Simulation summary

## Li2NbOsO6 [R3]
SCAN results
calculated band gap: 0.00 eV

## Si₂GeC [P6₃mc], ε_biax = +4.5% in the (0001) plane
GGA-PBE results
strain normal to the (0001) plane: -1.414 %

## Cd3Se2Te [Immm]
PET-OMAD-S (machine-learned potential) results
volume: 23.9 Å³ per atom

## rock-salt titanium carbide
PET-MAD-S 1.6 (machine-learned potential) results
remark: without LO-TO splitting
highest zone-center phonon frequency: 468 cm⁻¹

## ordered Ga₀.₅Al₀.₅As₀.₅Sb₀.₅ [R3m], ε_biax = -0.8% in the (0001) plane
PET-OMat-S (machine-learned potential) results
volume: 26.7 Å³ per atom

## GaAl2B3N6 [P3m1], at 4 GPa
rev-vdW-DF2 results
volume: 8.1 Å³ per atom

## L12 TaRh₃
GGA-PBEsol results
density of states within about 0.2 eV of the Fermi level: 0.524 states/eV per atom
mean Fermi velocity: 5.347 10⁵ m/s
melting point: 2426 K
experiment: melting point = 2125 °C (congruent)

## ordered Cd₀.₅Zn₀.₅WO₄ [P2]
DFT-LDA results
remark: doubtful
hole mass (harmonic mean over directions): 1.028 m_e

## GaB₃N₂As₂ [P3m1]
PET-OMAD-S (machine-learned potential) results
shear modulus (Hill average): 66.08 GPa
Young's modulus (Hill average): 175.4 GPa
elastic constant C11: 236.1 GPa
elastic constant C12: 177.4 GPa
elastic constant C13: 62.95 GPa
elastic constant C33: 453.4 GPa

## Cu₂KSe₂ [I4/mmm]
GGA-PBEsol results
resistivity times mean free path, ρλ (along c): 96.44 10⁻¹⁶ Ω m²

## Mo₃AlC₂ [P6₃/mmc], +2.4% (0001) biaxial strain, out-of-plane dimension fixed
r²SCAN results
calculated band gap: 0.00 eV

## BiPO₄ (bismuth phosphate) [Cmcm]
r²SCAN results
formation energy: -2.09 eV per atom
experiment: BiPO4 (monoclinic, P21/c): formation enthalpy = -1173 kJ/mol

## lime (calcium oxide), pressurized to 9 GPa
PBE+D3 results
remark: doubtful; without LO-TO splitting
highest zone-center phonon frequency: 309 cm⁻¹
experiment: CaO (Fm-3m) at ambient pressure: highest zone-centre phonon = 311 cm⁻¹

## MnNiAs₂S₆ [C2], at the lattice parameters of MnNiP₂S₆
DFT-LDA results
net magnetic moment: 0.11 μB per atom

## ScAlO₃ (scandium aluminate) [R32]
GGA-PBEsol results
lattice constant a: 5.068 Å
lattice constant c: 13.57 Å
density: 3.959 g/cm³
mean distance to the nearest neighbour: 1.956 Å
shortest distance from O to its first shell of neighbours: 1.911 Å
longest distance from O to its first shell of neighbours: 2.012 Å
experiment: ScAlO3 (perovskite, Pnma): density = 4.28 g/cm³

## Zr₂RhGa [Pmmm]
GGA-PBE results
calculated band gap: 0.00 eV

## wurtzite indium antimonide, [11̄00] axis strained uniaxially by -0.75%
GGA-PBEsol results
volume: 34.6 Å³ per atom
experiment: unstrained InSb (F-43m): volume = 33.85 Å³/atom (diffraction)

## CdSiN₂ [P3m1], pressurized to 10 GPa
PET-OMAD-S (machine-learned potential) results
volume: 11.4 Å³ per atom

## ordered Sn₀.₁₂₅Si₀.₃₇₅Ge₀.₅ [Cm], ε_biax = -0.75% in the (100) plane
PET-OMat-S (machine-learned potential) results
energy relative to the unstrained cell: 1.316 meV/atom
mean in-plane stress, positive in tension: -1.178 GPa

## AuGaBr₄ [C2/m]
PET-OMat-S+D3(BJ) (machine-learned potential) results
shear modulus (Hill average): 7.34 GPa
Young's modulus (Hill average): 18.82 GPa
Poisson's ratio (Hill average): 0.282

## ordered VSe₁.₅Te₀.₅, 2D sheet, biaxial strain ε_∥ = +2.4%
r²SCAN results
largest spin moment on one atom: 1.263 μB

## ordered In₀.₆Ga₀.₂Al₀.₂Sb [Cm]
PET-OMat-S+D3(BJ) (machine-learned potential) results
remark: without LO-TO splitting
highest zone-center phonon frequency: 302 cm⁻¹

## ordered InP₀.₅As₀.₅ [P4̄m2], ε_biax = -2% in the (100) plane
DFT-LDA results
remark: without LO-TO splitting
highest zone-center phonon frequency: 317 cm⁻¹

## ordered Mg₀.₅Zn₀.₅O [R3m], ε_biax = +1.6% in the (0001) plane
GGA-PBEsol results
lattice constant a: 3.283 Å
lattice constant c: 31.15 Å
density: 4.170 g/cm³
mean distance to the nearest neighbour: 1.982 Å
shortest distance from Zn to its first shell of neighbours: 1.979 Å
longest distance from Zn to its first shell of neighbours: 1.996 Å